With r2SCAN+U+rVV10, we obtain for MnBr (P21/m) a V/N of 25.3 Å3/atom. With r2SCAN+U, we obtain for Mn2TiO6 (P4_2/mnm) a V/N of 9.7 Å3/atom. Calculations on SrCa2FeTe4Cl (I4/mcm) with GGA-PBE yield a V/N of 30.0 Å3/atom. With r²SCAN, we obtain for LuAgGa (P-62m) a V/N of 19.8 Å3/atom. Calculations on MgReH8 (Cm) with r²SCAN yield a V/N of 9.0 Å3/atom. With r2SCAN+rVV10, we obtain for Cs2MnGeF6 (Amm2) a V/N of 17.4 Å3/atom. With r²SCAN, we obtain for YCo3Ga2 (P6/mmm) a V/N of 14.8 Å3/atom. Experiment gives YCo3Ga2 (P6/mmm) a volume of 15.18 Å³/atom (diffraction). Calculations on Cu2BeBr4 (I-42m) with r²SCAN yield a V/N of 23.8 Å3/atom. With r²SCAN, we obtain for Hg2CoPd3Se6 (P-3m1) a V/N of 20.5 Å3/atom. Calculations on perovskite Na2TiTeO6 with r²SCAN yield a V/N of 10.9 Å3/atom. With r2SCAN+rVV10, we obtain for Ca4ZrO6 (C2/m) a V/N of 14.2 Å3/atom. With GGA-PBE, we obtain for Rb5GdS4 (Pmmn) a V/N of 41.0 Å3/atom. With r²SCAN, we obtain for PbYCuSe3 (Cmcm) a V/N of 24.3 Å3/atom. Calculations on LiCdIn2P3 (I-4m2) with r²SCAN yield a V/N of 22.8 Å3/atom. Calculations on NaBiO2 (C2/c) with GGA-PBE yield a V/N of 16.1 Å3/atom. When NaBiO2 (C2/c) is measured, the volume is 15.60 Å³/atom (diffraction). With r²SCAN, we obtain for RbLaTc2O6 (Fm-3m) a V/N of 12.6 Å3/atom. Calculations on Cr2NbO6 (P312) with GGA-PBE yield a V/N of 10.3 Å3/atom. With r²SCAN, we obtain for ReCoOsB2 (Imm2) a V/N of 9.8 Å3/atom. Calculations on LuOBr (R-3m) with GGA-PBE yield a V/N of 22.3 Å3/atom. In experiments on LuOBr (P4/nmm), the volume is 19.73 Å³/atom (293 K, diffraction). With r²SCAN, we obtain for GeReO4 (C2/m) a V/N of 10.1 Å3/atom. Calculations on GdC4 (P2_1/c) with r²SCAN yield a V/N of 11.7 Å3/atom. With GGA-PBE, we obtain for CsMgP (P4/nmm) a V/N of 30.5 Å3/atom. Calculations on Ni2TaGa (I4/mmm) (no spin) with r²SCAN yield a V/N of 13.1 Å3/atom. In experiments on Ni2TaGa (Fm-3m), the volume is 13.05 Å³/atom (diffraction). With GGA-PBE, we obtain for Sn2SeS (Pmc2_1) a V/N of 27.1 Å3/atom. Calculations on Cr3CoSb4 (P6_3/mmc) with GGA-PBE yield a V/N of 19.5 Å3/atom. With r²SCAN, we obtain for fluorite CaF2 a V/N of 13.4 Å3/atom. Experiment gives it a volume of 13.59 Å³/atom (diffraction). With r²SCAN, we obtain for TiV2C2 (R-3m) a V/N of 10.6 Å3/atom. Calculations on MnF2 (Pnma) with r2SCAN+U+rVV10 yield a V/N of 13.6 Å3/atom. As measured, MnF2 (P42/mnm) has a volume of 13.10 Å³/atom (diffraction). With r²SCAN, we obtain for Cs2HfSe2S (Cmcm) a V/N of 36.7 Å3/atom. Calculations on KCuNiF6 (F-43m) with r2SCAN+U yield a V/N of 12.9 Å3/atom. Calculations on Gd2Ir3Si5 (Ibam) with r²SCAN yield a V/N of 16.7 Å3/atom. With r2SCAN+rVV10, we obtain for BaAg2GeS4 (I-42m) a V/N of 23.2 Å3/atom. When it is measured, the volume is 23.36 Å³/atom (diffraction).